Calculated properties

r²SCAN+rVV10 predicts that At3 Li1 Pb1 (P3m1) has a formation energy of -0.8 eV per atom.
r²SCAN gives Ag2HgSiTe4 (I-4) (temperature: 600, carriers: holes, doping: 19) a p-type power factor anisotropy at 600 K (AMSET, best-axis peak over worst-axis value at the same doping) of 1.1, a peak p-type ZT at 600 K with an assumed lattice thermal conductivity of 0.54, a DP constant for holes of 2.7 eV, an optical dielectric constant (AMSET input) of 10.8, an εs (AMSET input) of 15.5 and an effective energy of the polar optical phonons of 10 meV.
r²SCAN+U gives F1 Mo3 O11 V1 (P1) an elastic shear modulus of 33 GPa and a tensile modulus of 76 GPa.
r²SCAN+rVV10 gives In4 Mg1 Pd3 (Im-3m) a net spin moment of 0.0 μB per atom.
r²SCAN+rVV10 gives the (010) surface of YGe3 (Cmcm) a surface formation energy of 1.2 J/m².
r²SCAN predicts that B2 O4 Zn1 (I-4) (temperature: 300) has a largest principal value of the r2SCAN BTE lattice thermal conductivity tensor at 300 K of 29.08 W/mK, an average lattice thermal conductivity κL at 300 K without isotope scattering (Boltzmann transport equation, r2SCAN) of 29.80 W/mK, a four-phonon contribution to the total scattering rate of heat-carrying phonons at 300 K (BTE, r2SCAN) of 3.8 %, a Λ50 at 300 K (phonon BTE, r2SCAN) of 222.6 nm, an aa component of the lattice thermal conductivity tensor at 300 K (BTE with r2SCAN force constants) of 28.22 W/mK and a lattice thermal conductivity along the b axis at 300 K (BTE, r2SCAN) of 28.22 W/mK.
PBEsol predicts that Be1 Tc1 (Pmma) has a cell volume per atom of 11 Å³/atom.
r²SCAN, from the optical spectrum predicts that Ca2Th3P4 (R-3m) has a plasma frequency of the Drude term of 3.22 eV.
r²SCAN predicts that Bi1 O6 Sr1 Ti2 (Fm-3m) has a cell volume per atom of 12 Å³/atom.
AMSET without the carriers' screening of phonons (r²SCAN's bands fitted to HSE06's, without spin-orbit coupling) gives Cd1 Mg3 Sb4 (P2_1) (temperature: 300, bands: hse06, carriers: electrons, doping: 19) an AMSET electron drift mobility at T = 300 K of 224 cm² V⁻¹ s⁻¹, an electron drift mobility along the second-best axis at T = 300 K from AMSET of 236 cm² V⁻¹ s⁻¹, a Fröhlich scattering fraction for electrons in the impurity-free crystal at 300 K of 98 %, an inverse electron lifetime due to polar phonons in the impurity-free crystal at 300 K of 27.4 per ps, an electron drift mobility μ computed using AMSET at a carrier density of 10¹⁹ cm⁻³ and 300 K of 168 cm² V⁻¹ s⁻¹ and an electrical conductivity σ calculated with AMSET for 10¹⁹ cm⁻³ electron doping at 300 K of 269 S/cm.
r²SCAN gives SiSeS (I212121) a cell volume per atom of 24 Å³/atom.
optB86b-vdW predicts that Ca2 N1 (R-3m) has a D_calc of 2.24 g cm⁻³, a formation energy ΔEcp relative to the most competing phases of -75 meV atom⁻¹ and a density of states at the Fermi level of 0.31 per eV per atom.
r²SCAN predicts that the (01-12) surface of LaBiAl2O6 (R3) has a surface formation energy of 1.3 J/m².
r²SCAN+rVV10 gives Bi1 La3 S6 (R-3) a cell volume per atom of 29 Å³/atom.
r²SCAN gives NaLiZnTe2 (P3m1) a net spin moment of 0.0 μB per atom.
derived from displacements and Berry phases for the dielectric response (r²SCAN+U) predicts that Mn1 O5 Ti2 (Cmcm) has a lowest IR-active phonon frequency of 217 cm⁻¹.
r²SCAN+U predicts that Ba1 K2 Ni3 O6 (P-1) (temperature: 300) (remark: without scattering by spins) has a lattice thermal conductivity along the most conductive direction at 300 K (BTE, r2SCAN+U) of 4.47 W/mK, an average lattice thermal conductivity of the isotopically pure crystal at 300 K (BTE, r2SCAN+U) of 2.95 W/mK, a r2SCAN+U phonon thermal conductivity in the a direction at 300 K from Boltzmann transport theory of 2.89 W/mK, a κ_lat,b (300 K, BTE, r²SCAN+U) of 1.53 W/mK and a κph ∥ c (300 K, BTE, r2SCAN with Hubbard U) of 4.47 W/mK.
r²SCAN predicts that Ga2 O6 Rh1 Sc1 (Cm) has a D_calc of 5.60 g cm⁻³, a formation energy ΔEcp relative to the most competing phases of 28 meV atom⁻¹ and a cohesive energy (E_coh) of 5.43 eV per atom.
r²SCAN predicts that KTi2F6 (Fm-3m) has a highest magnetic moment on any atom of 1.06 μB, a net magnetization of 0.26 T, a magnitude of the spin polarization at the Fermi level of 100 % and an energy of the lowest non-ferromagnetic order relative to the ferromagnetic state of 27 meV per magnetic atom.
PBEsol gives Ag3In8Ga (P422) (wavelength: 633, thickness: 10) a CIE 1976 colour parameter b* of 1, a chroma of 1, a flat-surface solar absorptance of 14 %, a visible light transmittance of a film 10 nm thick of 16 %, a width of the hyperbolic energy window of 0.00 eV and a difference in reflectivity between polarization directions at a wavelength of 633 nm of 1 points.
derived from displacements and Berry phases for the dielectric response (r²SCAN+U) predicts that Cu1 Gd2 O4 (I4/mmm) has a mean infrared-active phonon frequency of 178 cm⁻¹.
r²SCAN predicts that Pd3 V1 (P6_3/mmc) has a formation energy of -0.3 eV per atom.
r²SCAN+rVV10 predicts that wurtzite BAs (P6_3mc) has a cell volume per atom of 14 Å³/atom. As measured, BAs (F-43m) has a volume of 13.63 Å³/atom (diffraction).
r²SCAN predicts that N2 Na1 Re1 (P6_3/mmc) has a formation energy of -0.5 eV per atom.